Compound  Space group  System  Method  Remark  Result  lab value
ScMn2P2  I4/mmm  -  SevenNet-l3i5 (machine-learned potential)  doubtful: it relaxed to a cell whose proportions differ from the given one's by over 8%  elastic stiffness constant C44 50.86 GPa; ν_H 0.339; speed of sound (longitudinal, polycrystalline) 6.537 km/s; aggregate shear-wave velocity V_S 3.230 km/s; elastic Debye temperature θ_D 451.4 K  -
Hf3Co4Ga  P4/mmm  -  PET-OMat-S (machine-learned potential)  -  elastic stiffness constant C44 70.25 GPa; ν_H 0.306; speed of sound (longitudinal, polycrystalline) 4.452 km/s; aggregate shear-wave velocity V_S 2.356 km/s; elastic Debye temperature θ_D 318.9 K  -
CdGaAsSe  R3m  in the CdGaSbSe lattice  PBEsol  -  elastic stiffness constant C44 22.37 GPa; ν_H 0.200; speed of sound (longitudinal, polycrystalline) 3.634 km/s; aggregate shear-wave velocity V_S 2.226 km/s; elastic Debye temperature θ_D 239.9 K  -
TaW5Mo4  P4/mmm  -  EAM (force field)  -  elastic stiffness constant C44 130.6 GPa; ν_H 0.300; speed of sound (longitudinal, polycrystalline) 5.463 km/s; aggregate shear-wave velocity V_S 2.918 km/s; elastic Debye temperature θ_D 384.6 K  -
CoPtRh3Al3  P4mm  -  PBEsol  -  elastic stiffness constant C44 127.5 GPa; ν_H 0.291; speed of sound (longitudinal, polycrystalline) 5.943 km/s; aggregate shear-wave velocity V_S 3.225 km/s; elastic Debye temperature θ_D 455.8 K  -
Mg2Cd2S3Se  R3m  -  PET-OMat-S (machine-learned potential)  -  elastic stiffness constant C44 15.10 GPa; ν_H 0.346; speed of sound (longitudinal, polycrystalline) 4.511 km/s; aggregate shear-wave velocity V_S 2.188 km/s; elastic Debye temperature θ_D 248.8 K  -
CoAgSn6  R-3  -  PET-OMat-S (machine-learned potential)  -  elastic stiffness constant C44 21.05 GPa; ν_H 0.363; speed of sound (longitudinal, polycrystalline) 3.062 km/s; aggregate shear-wave velocity V_S 1.419 km/s; elastic Debye temperature θ_D 163.2 K  -
Hg2Mg3SSe4  R3m  -  PET-MAD-S 1.6 (machine-learned potential)  -  elastic stiffness constant C44 14.09 GPa; ν_H 0.355; speed of sound (longitudinal, polycrystalline) 3.688 km/s; aggregate shear-wave velocity V_S 1.746 km/s; elastic Debye temperature θ_D 195.0 K  -
PtGe  P63/mmc  -  PET-OMat-S (machine-learned potential)  -  elastic stiffness constant C44 44.93 GPa; ν_H 0.339; speed of sound (longitudinal, polycrystalline) 3.875 km/s; aggregate shear-wave velocity V_S 1.914 km/s; elastic Debye temperature θ_D 245.5 K  PtGe (orthorhombic MnP-type, Pnma): Debye temperature = 274 K (ceramic, calorimetric, low-temperature specific heat fit below 6 K)
KBiSn2O6  R3  -  MACE-MPA-0 (machine-learned potential)  -  elastic stiffness constant C44 57.76 GPa; ν_H 0.265; speed of sound (longitudinal, polycrystalline) 5.091 km/s; aggregate shear-wave velocity V_S 2.879 km/s; elastic Debye temperature θ_D 395.2 K  -
FePtPdNi5  P4/mmm  -  EAM (force field)  -  elastic stiffness constant C44 100.6 GPa; ν_H 0.365; speed of sound (longitudinal, polycrystalline) 4.502 km/s; aggregate shear-wave velocity V_S 2.074 km/s; elastic Debye temperature θ_D 305.4 K  -
GeBi2Sb2Se7  P-3m1  -  rVV10  -  elastic stiffness constant C44 26.23 GPa; ν_H 0.251  -
ZrB2C  R-3m  -  MACE-MPA-0 (machine-learned potential)  -  elastic stiffness constant C44 34.11 GPa; ν_H 0.331; speed of sound (longitudinal, polycrystalline) 8.066 km/s; aggregate shear-wave velocity V_S 4.052 km/s; elastic Debye temperature θ_D 624.1 K  -
Rb2Ge2PAs  P3m1  -  PET-MAD-S 1.6 (machine-learned potential)  -  elastic stiffness constant C44 26.88 GPa; ν_H 0.217; speed of sound (longitudinal, polycrystalline) 4.051 km/s; aggregate shear-wave velocity V_S 2.436 km/s; elastic Debye temperature θ_D 264.6 K  -
PdAuCu2In8  I4/mmm  -  PET-OMat-S (machine-learned potential)  -  elastic stiffness constant C44 24.35 GPa; ν_H 0.318; speed of sound (longitudinal, polycrystalline) 3.300 km/s; aggregate shear-wave velocity V_S 1.707 km/s; elastic Debye temperature θ_D 200.8 K  -
HfTiAu2Cu2In2  I-4  -  MACE-MPA-0 (machine-learned potential)  -  elastic stiffness constant C44 34.36 GPa; ν_H 0.389; speed of sound (longitudinal, polycrystalline) 3.291 km/s; aggregate shear-wave velocity V_S 1.403 km/s; elastic Debye temperature θ_D 180.2 K  -
Rb2FeSe2O6  R-3m  in the K2FeSe2O6 lattice  MACE-MPA-0 (machine-learned potential)  -  elastic stiffness constant C44 17.23 GPa; ν_H 0.335; speed of sound (longitudinal, polycrystalline) 4.564 km/s; aggregate shear-wave velocity V_S 2.272 km/s; elastic Debye temperature θ_D 299.7 K  -
NiAuAl4  P3m1  -  EAM (force field)  doubtful: it relaxed to a cell whose proportions differ from the given one's by over 8%  elastic stiffness constant C44 23.41 GPa; ν_H 0.364; speed of sound (longitudinal, polycrystalline) 4.579 km/s; aggregate shear-wave velocity V_S 2.117 km/s; elastic Debye temperature θ_D 281.8 K  -
Fe4Ir2GaSi  P-4m2  -  PET-OMat-S (machine-learned potential)  -  elastic stiffness constant C44 106.5 GPa; ν_H 0.331; speed of sound (longitudinal, polycrystalline) 4.907 km/s; aggregate shear-wave velocity V_S 2.467 km/s; elastic Debye temperature θ_D 353.0 K  -
SnIrF6  R-3  -  SevenNet-l3i5 (machine-learned potential)  -  elastic stiffness constant C44 13.47 GPa; ν_H 0.233; speed of sound (longitudinal, polycrystalline) 2.182 km/s; aggregate shear-wave velocity V_S 1.288 km/s; elastic Debye temperature θ_D 164.9 K  -
RbKLiSb  P-6m2  -  SevenNet-l3i5 (machine-learned potential)  -  elastic stiffness constant C44 9.30 GPa; ν_H 0.277; speed of sound (longitudinal, polycrystalline) 3.031 km/s; aggregate shear-wave velocity V_S 1.683 km/s; elastic Debye temperature θ_D 168.4 K  -
ordered HgSe0.8Te0.2  R3m  -  Stillinger-Weber (force field)  -  elastic stiffness constant C44 15.93 GPa; ν_H 0.343; speed of sound (longitudinal, polycrystalline) 2.945 km/s; aggregate shear-wave velocity V_S 1.440 km/s; elastic Debye temperature θ_D 156.4 K  -
Ni3Ag2Cu2  I4mm  -  SevenNet-l3i5 (machine-learned potential)  -  elastic stiffness constant C44 65.58 GPa; ν_H 0.349; speed of sound (longitudinal, polycrystalline) 4.631 km/s; aggregate shear-wave velocity V_S 2.229 km/s; elastic Debye temperature θ_D 315.1 K  -
Cs2CdGeTe4  I-42m  -  MACE-MPA-0 (machine-learned potential)  -  elastic stiffness constant C44 3.80 GPa; ν_H 0.308; speed of sound (longitudinal, polycrystalline) 2.108 km/s; aggregate shear-wave velocity V_S 1.111 km/s; elastic Debye temperature θ_D 106.7 K  -
europium(III) oxybromide  R-3m  -  SevenNet-l3i5 (machine-learned potential)  -  elastic stiffness constant C44 3.50 GPa; ν_H 0.305  -
Sr2Rh4NiSn3  P-4m2  -  MACE-MPA-0 (machine-learned potential)  -  elastic stiffness constant C44 18.68 GPa; ν_H 0.389; speed of sound (longitudinal, polycrystalline) 3.674 km/s; aggregate shear-wave velocity V_S 1.565 km/s; elastic Debye temperature θ_D 189.4 K  -
PtZr2S3Se3  R3  -  MACE-MPA-0+D3(BJ) (machine-learned potential)  -  elastic stiffness constant C44 8.56 GPa; ν_H 0.355  -
AgCd2InSe4  I-42m  -  PET-OMAD-S+D3(BJ) (machine-learned potential)  -  elastic stiffness constant C44 19.93 GPa; ν_H 0.390; speed of sound (longitudinal, polycrystalline) 3.558 km/s; aggregate shear-wave velocity V_S 1.512 km/s; elastic Debye temperature θ_D 170.0 K  -
SrAg4Zn  P-6m2  -  PBEsol  -  elastic stiffness constant C44 24.93 GPa; ν_H 0.340; speed of sound (longitudinal, polycrystalline) 3.757 km/s; aggregate shear-wave velocity V_S 1.850 km/s; elastic Debye temperature θ_D 226.3 K  -
Cd2MnO3  P-3m1  -  PET-OMat-S (machine-learned potential)  -  elastic stiffness constant C44 43.57 GPa; ν_H 0.337; speed of sound (longitudinal, polycrystalline) 5.223 km/s; aggregate shear-wave velocity V_S 2.589 km/s; elastic Debye temperature θ_D 368.7 K  -
ordered MnSe0.5Te0.5  P3m1  -  MACE-MPA-0 (machine-learned potential)  not the ground state  elastic stiffness constant C44 11.16 GPa; ν_H 0.341; speed of sound (longitudinal, polycrystalline) 3.582 km/s; aggregate shear-wave velocity V_S 1.760 km/s; elastic Debye temperature θ_D 190.1 K  -
Gd2Rh3Al  R-3m  -  MACE-MPA-0 (machine-learned potential)  -  elastic stiffness constant C44 30.86 GPa; ν_H 0.345; speed of sound (longitudinal, polycrystalline) 4.356 km/s; aggregate shear-wave velocity V_S 2.122 km/s; elastic Debye temperature θ_D 268.7 K  -